DFT results

Compound & Space group & Theory & Result & expt. \\
\hline
geikielite (MgTiO3) & R-3 & HSE06+D3 & compression modulus 193 GPa & bulk modulus 161 GPa (single crystal, high-pressure single-crystal X-ray diffraction) \\
Ni$_3$Sn$_4$ & C2/m, no. 12 & BEEF-vdW & length of lattice vector a 12.388 Å; length of lattice vector b 4.133 Å; c 5.305 Å; lattice parameter β 105.25 degrees & a = 12.214, b = 4.06, c = 5.219 Å (diffraction, on the paper's own axes) \\
monoclinic gallium monotelluride & C2/m, no. 12 & r2SCAN+rVV10 & highest Γ phonon frequency (with NAC) 285 cm-1 & - \\
B1 sodium fluoride & - & BLYP & single-crystal elastic constant C33 88.4 GPa; single-crystal elastic constant C44 27.4 GPa; single-crystal elastic constant C66 27.4 GPa & C44 28.2 GPa (single crystal) \\